Formula; Space group; Case; Method; Remark; Result; experiment
WMoPt2; P4/mmm; -; EAM (force field); without LO-TO splitting; maximum zone-center phonon frequency (no LO-TO splitting) 183 cm⁻¹; -
CaYPdAg; F-43m; -; DFT-r2SCAN; -; volume 22.6 Å3/atom; -
Na2GaI3; Immm; -; SCAN; -; heat of formation -1.19 eV atom⁻¹; -
Ni5SiAs; P4/mmm; [001] axis strained by +1%, remaining dimensions unchanged; SCAN+rVV10; -; mean density of states in a window of roughly ±0.2 eV centred on EF 0.513 states/eV per atom; -
Ba3Ca4O7; Immm; -; DFT-r2SCAN; doubtful; directionally averaged hole effective mass (harmonic mean) 0.914 m₀; -
ZrNb3C3; R3m; at 1.5 GPa; DFT-r2SCAN; without LO-TO splitting; maximum zone-center phonon frequency (no LO-TO splitting) 656 cm⁻¹; -
TiMo5; Cmmm; -; DFT-r2SCAN; -; "crystal density 9.363 g/cc; mean NN distance 2.708 Å; a-axis length 4.445 Å; length of lattice vector b 9.460 Å; c 4.451 Å; ⟨d⟩ from the Ti site to its 8 NNs 2.738 Å"; -
Sr3Al2As4; C2/c; +1.5% (100) biaxial strain, out-of-plane dimension fixed; DFT-PBEsol; without LO-TO splitting; maximum zone-center phonon frequency (no LO-TO splitting) 333 cm⁻¹; -
YTiO; P4/nmm; -; r2SCAN+SOC; -; mean density of states in a window of roughly ±0.2 eV centred on EF 0.875 states/eV per atom; -
Sr2CdI6; C2/m; at the lattice parameters of Sr2MgI6; DFT-HSE06; -; computed bandgap energy 3.32 eV; -
Li3Sr3P2Sb; P-62m; -; PET-OMAD-S (machine-learned potential); -; "frequency of the lowest Γ-point optical mode (negative values denote imaginary frequencies) 95.28 cm⁻¹; mean κ_lat (T = 300 K) 2.403 W/mK; basal-plane (⊥ c) lattice thermal conductivity at T = 300 K 1.964 W/mK; lattice thermal conductivity κL along c at 300 K 3.281 W/mK; mean κ_lat of the monoisotopic crystal at T = 300 K 2.413 W/mK"; -
Zn5S2Te3; R3m; -; PET-OMat-S (machine-learned potential); -; "G_VRH 23.54 GPa; Young's modulus (Voigt–Reuss–Hill average) 60.94 GPa; elastic stiffness constant C11 85.91 GPa; elastic stiffness constant C12 33.79 GPa; elastic stiffness constant C13 26.82 GPa; elastic stiffness constant C33 98.13 GPa"; -
PbSbO2Br; Cmcm; -; DFT-r2SCAN; -; static εr 26.7; -
IrRhPt10; C2/m; +3% biaxial strain in the (001) plane; HSE12; -; computed bandgap energy 0.00 eV; -
Bi2AsS; R-3m; -; optB88-vdW; -; volume 27.3 Å3/atom; -
TaW2Ru2; I4/mmm; -; DFT-r2SCAN; -; volume 15.7 Å3/atom; -
Ba3Ti2O7; Fmm2; uniaxially strained by -1.5% along [010]; DFT-PBEsol; -; computed bandgap energy 2.29 eV; -
Fe6MnPdB4; Amm2; -; DFT-PBEsol; -; "mean density of states in a window of roughly ±0.4 eV centred on EF 0.804 states/eV per atom; spin polarisation near the Fermi level -9.78 %; G_VRH 133.6 GPa; Young's modulus (Voigt–Reuss–Hill average) 335.6 GPa; ω_max(Γ) of the simulation cell 577.8 cm⁻¹; largest single-site spin moment (m_max) 2.020 μB"; -
WSSe; P-6m2; -; HSE06+D3; -; "a-axis length 3.202 Å; c 12.85 Å; crystal density 8.582 g/cc; mean NN distance 2.453 Å; d_min(S–first shell) 2.404 Å; largest S–ligand distance in the first coordination shell 2.404 Å"; -
IrPdCuGa; F-43m; -1% biaxial strain in the (001) plane; rSCAN; -; computed bandgap energy 0.00 eV; -
Ta2Tl; I4/mmm; -; optB88-vdW; -; volume 19.9 Å3/atom; -
NbPt2; Fd-3m; -; DFT-HSE06; -; "mean density of states in a window of roughly ±0.2 eV centred on EF 1.042 states/eV per atom; G_VRH 118.8 GPa; Young's modulus (Voigt–Reuss–Hill average) 310.4 GPa; elastic stiffness constant C11 376.6 GPa; elastic stiffness constant C12 213.5 GPa; elastic stiffness constant C44 152.7 GPa"; -
CdHg2ZnTe4; Amm2; -; DFT-r2SCAN; -; mean interatomic distance between mercury and its 4 nearest neighbouring atoms 2.840 Å; -
FeAuF6; R-3; +1.6% equibiaxial strain in (10-10); N12-SX; -; largest single-site spin moment (m_max) 4.144 μB; -
ScRhNiIn; F-43m; -; PET-OMat-S (machine-learned potential); -; heat of formation -0.59 eV atom⁻¹; -
MgLuPt2Al2; P-3m1; -; DFT-r2SCAN; -; "mean density of states in a window of roughly ±0.2 eV centred on EF 0.408 states/eV per atom; isotropically averaged Drude plasma energy 6.131 eV; intraband plasma frequency ωp (E ∥ ab) 6.265 eV; c-axis Drude plasma frequency 5.856 eV; product of resistivity and electron mean free path, averaged over directions 10.79 10⁻¹⁶ Ω m²; product of resistivity and electron mean free path in the ab plane 10.58 10⁻¹⁶ Ω m²"; -
zinc-blende GaSb; F-43m; at 1.5 GPa; DFT-HSE06; -; computed Eg^dir 1.024 eV; GaSb (F-43m) at ambient pressure: band gap 0.8 eV (80 K, optical absorption edge)
Mg6Al2N; Fm-3m; -; r2SCAN+SOC; -; mean density of states in a window of roughly ±0.2 eV centred on EF 0.414 states/eV per atom; -
VS2; P6_3/mmc; -; HSE06+D3(BJ); -; frequency of the lowest Γ-point optical mode (negative values denote imaginary frequencies) 36.39 cm⁻¹; -
AgZn2AlSe2S2; Fmm2; -; PET-MAD-S 1.6 (machine-learned potential); -; "G_VRH 23.96 GPa; Young's modulus (Voigt–Reuss–Hill average) 63.83 GPa; ω_max(Γ) of the simulation cell 412.1 cm⁻¹; mixing energy relative to AgZn2AlSe4 and AgZn2AlS4 in the I-42m structure 7.955 meV/atom; Hill-averaged Poisson ratio 0.332; polycrystalline longitudinal sound velocity 4.547 km s⁻¹"; -
CsSrH2F; P4/mmm; +3% equibiaxial strain in (001); DFT-PBEsol; without LO-TO splitting; maximum zone-center phonon frequency (no LO-TO splitting) 925 cm⁻¹; -
Ba2RuZnO6; Fm-3m; uniaxially strained by -2% along [111]; DFT-r2SCAN; not the ground state; frequency of the lowest Γ-point optical mode (negative values denote imaginary frequencies) 119.0 cm⁻¹; -